| compound | space group | functional | remark | formation energy [eV/atom] | experiment |
|---|---|---|---|---|---|
| rhombohedral CaLu₂ZrO₆ | No. 146 | HSE06 | - | -3.6 | - |
| tetragonal Rb₂SrCdBi₂ | No. 115 | WC | doubtful: it includes the strain energy of another functional's geometry | -0.5 | - |
| monoclinic BaMgAu₂Zn | No. 5 | BEEF-vdW | doubtful: it includes the strain energy of another functional's geometry | -0.6 | - |
| orthorhombic Y₂Pt₁₀Cd₃Ga | No. 38 | SCAN+rVV10 | doubtful: it includes the strain energy of another functional's geometry | -0.7 | - |
| K2ZnSnSe4 | I-42m | PBEsol | - | -0.8 | - |
| hexagonal Ti₂SnN | No. 194 | PBEsol | - | -1.2 | - |
| tetragonal PtIn₃ | No. 139 | PET-OMat-S (machine-learned potential) | - | 0.0 | - |
| cubic MgNbOsAl | No. 216 | HSE06 | - | -0.4 | - |
| triclinic KAuS₂O₈ | No. 2 | r2SCAN | - | -1.4 | - |
| rhombohedral Sn₅STe₄ | No. 166 | r2SCAN | - | -0.3 | - |
| monoclinic SnPt₃S₈ | No. 12 | optB88-vdW | doubtful: the reference from which the result counts may be unsound | -0.6 | - |
| ScP | P-6m2 | PBEsol | - | -1.2 | ScP (Fm-3m): formation enthalpy = -343 kJ/mol, or -1.78 eV/atom (298 K, Knudsen effusion at 1767-2209 K) |
| CrPt7 | Fm-3m | LDA | doubtful: it includes the strain energy of another functional's geometry | 0.0 | - |
| trigonal Ca₃In₃Si₂TaO₁₄ | No. 150 | r2SCAN | - | -2.8 | - |
| Lu3NbO7 | Pnma | MACE-MPA-0 (machine-learned potential) | - | -3.5 | - |
| orthorhombic V₄Nb₂MoWSe₁₆ | No. 38 | r2SCAN+rVV10 | - | -0.8 | - |
| orthorhombic Y₆Rh₂Al₅InGe₄ | No. 38 | r2SCAN | - | -0.9 | - |
| SnGe2S4Te2 | Cm | MS-PBEl | doubtful: it includes the strain energy of another functional's geometry | -0.1 | - |
| full-Heusler MnCo₂Al | - | r2SCAN | - | -0.4 | MnCo2Al (alloy, Pm-3m): formation enthalpy = -110.4 kJ/mol (298 K, high-temperature direct synthesis calorimetry) |
| rhombohedral Sr₂PtNiO₆ | No. 148 | r2SCAN | doubtful: it includes the strain energy of another functional's geometry | -1.7 | - |
| monoclinic La₂NTeF | No. 12 | PBEsol | - | -2.3 | - |
| orthorhombic Mg₂AgAlS₄ | No. 40 | TPSS | doubtful: it includes the strain energy of another functional's geometry | -1.1 | - |
| Ca2Pd6B | Fm-3m | PET-MAD-S 1.6 (machine-learned potential) | - | -0.7 | - |
| tetragonal YCrRh₆ | No. 123 | N12 | doubtful: it includes the strain energy of another functional's geometry | -0.3 | - |
| C18H14O2Se2 | P-1 | LDA | doubtful: it includes the strain energy of another functional's geometry | 0.0 | - |
| trigonal Mg₄PbSiO₈ | No. 156 | rSCAN | doubtful: it includes the strain energy of another functional's geometry | -2.5 | - |
| Hf3Co2Zr2Si5 | Pmm2 | PBEsol | - | -0.3 | - |
| hexagonal GeC | No. 194 | revTPSS | doubtful: it includes the strain energy of another functional's geometry | 0.7 | - |
| NbS | P4/nmm | PBEsol | - | -0.9 | - |
| rhombohedral CoPtAl₂ | No. 146 | HSE06 | doubtful: it includes the strain energy of another functional's geometry | -0.7 | - |
| monoclinic VPO₅ | No. 15 | PBEsol | - | -2.3 | VPO5 (phase not stated): formation enthalpy = -2.4556 eV/atom (298 K) |
| BaVAsO6 | P312 | HSE06 | - | -2.2 | - |